* ordered Mg₀.₂₅Zn₀.₇₅Te (I4̄2m, No. 121): evGW0 from PBE evGW0 direct band gap 2.72 eV [experiment: Mg0.25Zn0.75Te (alloy, F-43m): band gap = 2.4 eV (UV-vis-NIR transmittance)]
* Li₃Al₂H₈(BH₄) (P2₁, No. 4): evGW0 from r2SCAN evGW0 direct band gap 9.49 eV
* Ba₃Pt₃F₁₆ (P1̄, No. 2): evGW0 from r2SCAN evGW0 direct band gap 5.69 eV
* Rb2AgAs (Cmcm): evGW0 from r2SCAN evGW0 direct band gap 2.29 eV
* Si₅As₃H (C2/m, No. 12): evGW0 from r2SCAN evGW0 direct band gap 1.91 eV
* TlPF₆ (Pa3̄, No. 205): evGW0 from r2SCAN evGW0 direct band gap 10.78 eV
* CsLiCd3O4 (Cm): evGW0 from r2SCAN evGW0 direct band gap 2.69 eV
* plumboselite (Pb₃O₂(SeO₃)): evGW0 from PBE evGW0 direct band gap 3.95 eV
* As₂S₃ (P6₃cm, No. 185): evGW0 from PBE evGW0 direct band gap 2.51 eV [experiment: As2S3 (phase not stated): smallest direct gap = 2.9 eV (single crystal, optical absorption and reflectivity)]
* γ-Li₃PO₄: evGW0 from r2SCAN evGW0 direct band gap 10.16 eV [experiment: optical gap = 8.37 eV (single crystal, 78 K, optical absorption edge at K = 100 cm-1)]
* MgZnSi2P4 (Pc): evGW0 from PBE evGW0 direct band gap 2.55 eV
* MgC₂ (C2/c, No. 15): evGW0 from PBE evGW0 direct band gap 6.46 eV